DFT results

Experiment gives TaAl3 (I4/mmm) a volume of 15.75 Å³/atom (293 K, diffraction). EAM (force field) predicts that TaAl₃ (P4/mmm) (remark: doubtful: it relaxed to a cell whose proportions differ from the given one's by over 8%) has a volume of 17.2 Å³ per atom.

In the lab, NbAs (I41md) shows a volume of 17.39 Å³/atom (diffraction). PBE gives NbAs (P6₃/mmc) a volume of 17.9 Å³ per atom.

Measurements on unstrained CdSe (P63mc) find a volume of 28.05 Å³/atom (diffraction). PBEsol gives wurtzite CdSe (P63mc) (-1% biaxial strain in the (0001) plane) a volume of 27.9 Å³ per atom.

LDA gives TaAs (I4₁md) a volume of 16.7 Å³ per atom.